Simulation summary

With HSE06, we obtain for Pb$_{5}$SnS$_{6}$ (space group C2/m, #12) a volume of 26 Å³ per atom.

Calculations on HfNi2Zn (space group P4/mmm) with LDA yield a volume of 13 Å³ per atom.

Calculations on Nb$_{2}$Ni$_{5}$Pd$_{5}$ (space group Pmmm, #47) with PBEsol yield a volume of 13 Å³ per atom.

Calculations on Hf2NiCu3AlGa (space group P3m1) with vdW-DF3-opt2 yield a volume of 15 Å³ per atom.

Calculations on CePtNi$_{3}$Pd (space group Imma, #74) with SevenNet-0 (machine-learned potential) yield a volume of 15 Å³ per atom.

Calculations on TiNbSi4 (space group F222) with PBEsol yield a volume of 14 Å³ per atom.

Calculations on Fe$_{2}$Co$_{3}$PdNi$_{2}$ (space group Cmmm, #65) with LDA yield a volume of 11 Å³ per atom.

With r2SCAN+SOC, we obtain for ThPb (space group I4$_{1}$/amd, #141) a volume of 31 Å³ per atom. In the lab, it shows a volume of 29.15 Å³/atom (diffraction).

Calculations on Ca$_{4}$ZnCu$_{5}$Al$_{2}$ (space group Amm2, #38) with r2SCAN yield a volume of 18 Å³ per atom.

Calculations on InGa2TeSe2 (space group P3m1) (+1% biaxial strain in the (0001) plane) with r2SCAN+D3(BJ) yield a volume of 28 Å³ per atom.

With LDA, we obtain for NiAuAgIn (space group I$\bar{4}$m2, #119) (at 6 GPa) a volume of 15 Å³ per atom.

With HSE06+D3(BJ), we obtain for C32H34N2O2S2 (space group P-1) (at 3 GPa) (remark: doubtful: the cell isn't fully relaxed) a volume of 8 Å³ per atom. Experimentally, C32H34N2O2S2 (P-1) at ambient pressure has a volume of 9.44 Å³/atom (173 K, diffraction).